Computed values

Crystal  Space group  System  Method  Volume [Å³ per atom]  experimental value
Li4O  R-3m, No. 166  -  DFT (r2SCAN)  12  -
BrF5Nb2O2  P-1, No. 2  -  rev-vdW-DF2  18  -
In3NiO6  P-1, No. 2  -  r2SCAN+U  12  -
johannsenite (CaMnO6Si2)  -  -  r2SCAN+U  12  volume 11.65 Å³/atom (diffraction)
YFeScCrN4  C2/m  -  DFT (r2SCAN)  11  -
CoPd2ZrO6  P2/m  -  r2SCAN+U  11  -
Ag2RhSe5Si  P21/m, No. 11  -  HSE06+D3  22  -
InS4Ta  P21/c, No. 14  -  HSE06+D3  20  -
GeHfInNaTe6  C2, No. 5  spin-restricted  r2SCAN+rVV10  33  -
Ca4O6Zr  R-3c, No. 167  spin-restricted  DFT (r2SCAN)  14  -
Fe2PdSb6  P21212, No. 18  -  r2SCAN+rVV10  21  -
Ba3P4Sb2  P21, No. 4  -  DFT (r2SCAN)  31  -
Nb12WMn3  Fm-3  -  DFT (r2SCAN)  17  -
Mg3MnScN4  Cm  -  DFT (r2SCAN)  12  -
Mn3Ir8PtB4  R3m  -  DFT (r2SCAN)  13  -
Cu2Sc3S3  I4/mmm  -  DFT (r2SCAN)  17  -
Ga2HfO5  Pbam, No. 55  -  DFT (r2SCAN)  10  -
Ag2O5SbSc  P21/c, No. 14  -  r2SCAN+rVV10  13  -
AgCCu  R3, No. 146  -  DFT (r2SCAN)  13  -
lithium iron(III) pyrophosphate  P21, No. 4  -  r2SCAN+U  12  volume 11.60 Å³/atom (diffraction)
Ag5SbPON  P1  -  r2SCAN+rVV10  17  -
TiMo4Ga2  Pmm2  -  DFT (r2SCAN)  15  -
Bi2Ga4O10  P21/c, No. 14  -  HSE06+D3  12  -
Al3N4Y  Cmc21, No. 36  -  DFT (r2SCAN)  11  -
Co3V5Y  Pmm2, No. 25  -  DFT (r2SCAN)  14  -
Lu4O5  Pbca, No. 61  -  DFT (r2SCAN)  16  -
lanthanum nickel manganite  R32, No. 155  -  r2SCAN+U  12  -
CaN4Ni5  P-4m2, No. 115  -  DFT (r2SCAN)  15  -
KSbZn  P63/mmc, No. 194  -  r2SCAN+rVV10  30  volume 31.24 Å³/atom (diffraction)
MoNiO3  Pnma, No. 62  -  r2SCAN+U  11  -
Co3Cu2O5  R3m, No. 160  -  r2SCAN+U  10  -
BaCr2O5Pb  Pca21, No. 29  -  r2SCAN+U  15  -